compound	symmetry	method	remark	result	expt.
Tb2Rh2CuBe	C2/m	DFT-r2SCAN	-	crystal density 10.05 g/cm³; decomposition energy ΔEd (compound minus competing phases) 65 meV atom⁻¹; total density of states (TDOS) at EF 0.51 per eV per atom	-
PtBr4	Fdd2	r²SCAN+rVV10	-	formation energy per atom -0.20 eV/atom	PtBr4 (Pbca): formation enthalpy -156.5 kJ/mol, or -0.3244 eV/atom (298 K)
rubidium germanium bromide (RbGeBr3)	Imma	r²SCAN+rVV10	-	magnetic moment per atom 0.00 μB per atom	-
Li5EuPb2	P4/mmm	DFT-r2SCAN	-	bulk modulus B 30 GPa	-
Mo2Co3Si	P63/mmc	DFT-r2SCAN	the magnetic order is undecided	magnetic moment per atom 0.11 μB per atom	-
NdSbO4	P21/c	DFT-r2SCAN	-	formation energy per atom -2.55 eV/atom	-
CaIrGe	Pnma	DFT-r2SCAN	-	crystal density 8.99 g/cm³; crystal binding energy relative to isolated atoms 5.09 eV/atom; total density of states (TDOS) at EF 0.47 per eV per atom	-
MnV2O4	I41/amd	r²SCAN+U+rVV10	-	crystal density 4.76 g/cm³; decomposition energy ΔEd (compound minus competing phases) -55 meV atom⁻¹	MnV2O4 (cubic spinel, Fd-3m): density 4.76 g/cm³ (pycnometry)
Bi2CdFeO6	R3	DFT-r2SCAN	-	crystal density 8.29 g/cm³; decomposition energy ΔEd (compound minus competing phases) 67 meV atom⁻¹; crystal binding energy relative to isolated atoms 4.00 eV/atom	-
CaNiSn	P4/nmm	DFT-r2SCAN	-	crystal binding energy relative to isolated atoms 3.61 eV/atom; total density of states (TDOS) at EF 0.553 per eV per atom	-
LaYIr3Si	R-3m	DFT-r2SCAN	-	formation energy per atom -0.92 eV/atom	-
NaMn2ScO6	Pmc21	DFT-r2SCAN	-	formation energy per atom -2.46 eV/atom	-
vacancy-ordered double perovskite Rb2HfCl6	Fm-3m	HSEsol	-	computed bandgap energy 5.42 eV	-
Rb2AgFeF6	Fm-3m	DFT-HSE06	-	highest magnetic moment on any atom 4.11 Bohr magnetons; μ_0M_s 0.00 T; FM stabilisation energy against the most favourable competing order -3 meV per magnetic atom	-
BaCu2O2	I41/amd	DFT-r2SCAN	-	formation energy per atom -1.50 eV/atom	-
Mn2ScRuO6	R3	r²SCAN+U	-	highest magnetic moment on any atom 4.02 Bohr magnetons; μ_0M_s 0.73 T; FM stabilisation energy against the most favourable competing order 55.4 meV per magnetic atom	-
CaU3N6	P-3m1	DFT-r2SCAN	-	V/N 13.6 Å³ per atom	-
Ag2NiF4	I4/mmm	r²SCAN+rVV10	-	crystal density 6.34 g/cm³; decomposition energy ΔEd (compound minus competing phases) 43 meV atom⁻¹; crystal binding energy relative to isolated atoms 3.72 eV/atom	-
Ca2BeSi2O7	P-421m	an optimally tuned hybrid	-	computed bandgap energy 8.67 eV	-
ordered Ba0.5Sr0.5O	Fd-3m	DFT-r2SCAN	-	computed bandgap energy 2.89 eV	-
Ba2AuI5	C2/m	DFT-HSE06	-	computed bandgap energy 4.22 eV	-
PtPoO4	Pnna	r²SCAN+rVV10	-	crystal density 10.51 g/cm³; decomposition energy ΔEd (compound minus competing phases) 45 meV atom⁻¹; crystal binding energy relative to isolated atoms 4.20 eV/atom	-
lanthanum tungsten nitride (LaWN3)	C2/m	DFT-HSE06	-	computed minimum direct band gap 2.82 eV	LaWN3 (R3c): smallest direct gap 2.2 eV (powder)
Na3InCl6	P-31c	r²SCAN+rVV10	-	formation energy per atom -1.88 eV/atom	-
Li2MgNiH4	I-4	DFT-HSE06	-	computed bandgap energy 1.44 eV	-
ordered Mg0.8Cd0.2Te	I-4	DD-r²SCANH with spin-orbit coupling	-	energy by which the lowest direct gap exceeds the band gap with the DD-r2SCANH functional 0.00 eV	-
Ra2Fe2O5	I4/mmm	DFT-r2SCAN	-	crystal density 7.83 g/cm³; crystal binding energy relative to isolated atoms 5.10 eV/atom	-
KPt2Ga3	R-3m	HSE06+D3	-	crystal density 8.24 g/cm³; decomposition energy ΔEd (compound minus competing phases) 217 meV atom⁻¹	-
ferrous oxide (FeO)	P4/nmm	r²SCAN+rVV10	-	magnetic moment per atom 0.00 μB per atom	-
CaO6	C2/m	DFT-r2SCAN	-	computed bandgap energy 1.61 eV	-
melilite-type strontium magnesium disilicate	-	DFT-r2SCAN	-	magnetic moment per atom 0.00 μB per atom	-
Li2SrSb2	P4/nmm	r²SCAN+rVV10	-	crystal density 4.65 g/cm³; decomposition energy ΔEd (compound minus competing phases) 22 meV atom⁻¹; crystal binding energy relative to isolated atoms 3.03 eV/atom; total density of states (TDOS) at EF 0.26 per eV per atom	-